When barium magnesium gallium oxide (Ba7MgGa32O56) in C2, #5 is calculated with DFT-r2SCAN, the formation enthalpy is -2.3 eV atom⁻¹.

When CuAlTeSe in Cc, #9 is calculated with DFT-r2SCAN, the formation enthalpy is -0.6 eV atom⁻¹.

When strontium scandium oxide (Sr3Sc4O9) in R3, #146 is calculated with DFT-r2SCAN, the formation enthalpy is -3.5 eV atom⁻¹.

When SrNi3 intermetallic in P6_3/mmc, #194 is calculated with DFT-r2SCAN, the formation enthalpy is 0.0 eV atom⁻¹.

When Ta2Cr2C3 in C2/m is calculated with DFT-r2SCAN, the formation enthalpy is -0.4 eV atom⁻¹.

When iridarsenite (IrAs2) in P21/c is calculated with DFT-r2SCAN, the formation enthalpy is -0.6 eV atom⁻¹.

When CaPtCu4 intermetallic in Cmmm, #65 is calculated with DFT-r2SCAN, the formation enthalpy is -0.3 eV atom⁻¹.

When potassium silver zirconium sulfide (KAgZrS3) in P2_1/m, #11 is calculated with r²SCAN+rVV10, the formation enthalpy is -1.4 eV atom⁻¹.

When yttrium scandium oxide (YSc4O) in Cmcm, #63 is calculated with DFT-r2SCAN, the formation enthalpy is -0.9 eV atom⁻¹.

When calcium zinc nitride (Ca2ZnN2) in I4/mmm, #139 is calculated with DFT-HSE06, the formation enthalpy is -0.7 eV atom⁻¹. When it is measured, the formation enthalpy is -379 kJ/mol (298 K, calorimetry).

When Sc2AsS in Pnma, #62 is calculated with DFT-r2SCAN, the formation enthalpy is -1.8 eV atom⁻¹.

When V7In in I4/mmm is calculated with DFT-r2SCAN, the formation enthalpy is 0.0 eV atom⁻¹.

We ran DFT-r2SCAN on α-cesium molybdate and found that its formation enthalpy is -2.3 eV atom⁻¹. When it is measured, the formation enthalpy is -1514.6 kJ/mol, or -2.2425 eV/atom (rhombic, 298 K).

We ran rev-vdW-DF2 on aluminum arsenite in R-3, #148 and found that its formation enthalpy is -2.2 eV atom⁻¹.

We ran r²SCAN+rVV10 on lithium mercury tin telluride (Li2HgSnTe4) in I-42m, #121 and found that its formation enthalpy is -0.6 eV atom⁻¹.

We ran DFT-r2SCAN on strontium hafnium oxide (Sr6HfO8) in Fm-3m, #225 and found that its formation enthalpy is -3.2 eV atom⁻¹.

When TcCd8Zn7Si16P32 in C2 is calculated with DFT-r2SCAN, the formation enthalpy is -0.3 eV atom⁻¹.

We ran DFT-r2SCAN on calcium vanadium oxide (Ca3V4O13) in C2/c, #15 and found that its formation enthalpy is -2.9 eV atom⁻¹.

We ran DFT-r2SCAN on palladium tin phosphide (Pd3Sn2P) in Cmc2_1, #36 and found that its formation enthalpy is -0.5 eV atom⁻¹.

When Cu24Ti4Mo3ReSe32 in I-42m, #121 is calculated with DFT-r2SCAN, the formation enthalpy is -0.5 eV atom⁻¹.

When hafnium zirconium nickel antimonide (Hf8Zr2NiSb5) in I422, #97 is calculated with DFT-r2SCAN, the formation enthalpy is -0.6 eV atom⁻¹.

When barium protactinium phosphide (Ba2PaP3) in C2/m, #12 is calculated with DFT-r2SCAN, the formation enthalpy is -1.4 eV atom⁻¹.

We ran DFT-r2SCAN on Ta3ZnN in Cmcm and found that its formation enthalpy is -0.6 eV atom⁻¹.

We ran r²SCAN+rVV10 on GeIr2O6 in C2/m, #12 and found that its formation enthalpy is -1.1 eV atom⁻¹.

We ran DFT-r2SCAN on Zn3Ga2Ge3N8 in P-4, #81 and found that its formation enthalpy is -0.4 eV atom⁻¹.

We ran DFT-r2SCAN on Ti8CN4 in P-4m2, #115 and found that its formation enthalpy is -1.4 eV atom⁻¹.

We ran DFT-r2SCAN on Cr5Rh intermetallic in P4/mmm, #123 and found that its formation enthalpy is 0.0 eV atom⁻¹.

We ran HSE06+D3 on Pb16O15S in Cm, #8 and found that its formation enthalpy is -1.0 eV atom⁻¹.

We ran DFT-r2SCAN on lead tungsten oxide (Pb2WO5) in C2/m, #12 and found that its formation enthalpy is -1.9 eV atom⁻¹.

We ran DFT-r2SCAN on HfTaC2 in Pmmn (no spin) and found that its formation enthalpy is -0.7 eV atom⁻¹.

When lutetium iron tungsten oxide (Lu7FeW8O32) in P1, #1 is calculated with r²SCAN+U, the formation enthalpy is -2.8 eV atom⁻¹.

When nickel phosphate in Cmce, #64 is calculated with r²SCAN+U, the formation enthalpy is -2.0 eV atom⁻¹.